Simulation summary

TaP (space group I41md); GGA-PBEsol; bulk elastic modulus 220 GPa; vs measured: bulk modulus = 225 GPa (synchrotron XRD in a diamond anvil cell)
MoWC (space group #119); SevenNet-l3i5 (machine-learned potential); bulk elastic modulus 236 GPa
AlB$_2$N$_2$P (space group #119); PET-MAD-S 1.6 (machine-learned potential); bulk elastic modulus 207 GPa
rock-salt SnSe (space group Fm-3m); DFT-LDA; bulk elastic modulus 60 GPa; vs measured: SnSe (GeS-type orthorhombic (Phase I), Pnma): bulk modulus = 39.8 GPa (powder, 300 K, EOS fit to synchrotron XRD P-V data)
Mg$_4$K$_4$SbP$_3$ (space group #107); PET-OMAD-S (machine-learned potential); bulk elastic modulus 27 GPa
YP (space group #225); PET-OMAD-S (machine-learned potential); bulk elastic modulus 93 GPa
ZnBeSeTe (space group #160), biaxial ε$_∥$ = -3%, (0001) plane; GGA-PBEsol; bulk elastic modulus 76 GPa
B2 IrAl (space group Pm-3m); GGA-PBEsol; bulk elastic modulus 248 GPa
VTa$_2$B$_6$ (space group #166); GGA-PBEsol; bulk elastic modulus 310 GPa
Sn$_2$Ga$_3$Ca$_3$GeH$_3$ (space group #146); GGA-PBEsol; bulk elastic modulus 50 GPa
w-BAs; GGA-PBE; bulk elastic modulus 132 GPa; vs measured: BAs (cubic, F-43m): bulk modulus = 148 GPa
wurtzite MgS (space group #186); GGA-PBEsol; bulk elastic modulus 58 GPa; vs measured: MgS (Fm-3m): bulk modulus = 78.9 GPa
InBN$_2$ (space group #115); PET-OMAD-S (machine-learned potential); bulk elastic modulus 214 GPa
half-Heusler HfNiSn (space group F-43m); GGA-PBEsol; bulk elastic modulus 141 GPa
cristobalite-like BPO$_4$; GGA-PBEsol; bulk elastic modulus 57 GPa; vs measured: bulk modulus = 56 GPa (powder, high-pressure X-ray diffraction)
BaTiF6 (space group R-3m), on the lattice of BaGeF6; GGA-PBEsol; bulk elastic modulus 68 GPa
B32 CdLi; PET-OMAD-S (machine-learned potential); bulk elastic modulus 42 GPa
Ru$_2$RhTa (space group #123); r²SCAN; bulk elastic modulus 295 GPa
rhombohedral Sb (space group R-3m), at 2 GPa; PET-OMAD-S (machine-learned potential); bulk elastic modulus 54 GPa; vs measured: Sb (R-3m) at ambient pressure: bulk modulus = 38.3 GPa (298 K, isothermal)
α-Sn (space group Fd-3m), +1.5% biaxial strain in the (001) plane; GGA-PBEsol; bulk elastic modulus 39 GPa; vs measured: unstrained Sn (Fd-3m): bulk modulus = 42.5 GPa (semiconducting form)
WVC (space group I-4m2); r²SCAN; bulk elastic modulus 237 GPa
marcasite FeTe$_2$ (space group #58); GGA-PBEsol; bulk elastic modulus 112 GPa
CsCl-type CsBr (space group Pm-3m), at 4 GPa; PET-OMAD-S (machine-learned potential); bulk elastic modulus 35 GPa; vs measured: CsBr (B2 (CsCl-type), Pm-3m) at ambient pressure: bulk modulus = 15.7 GPa
Al$_3$BN$_2$P$_2$ (space group #115), uniaxially strained by +0.8% along [001]; GGA-PBEsol; bulk elastic modulus 150 GPa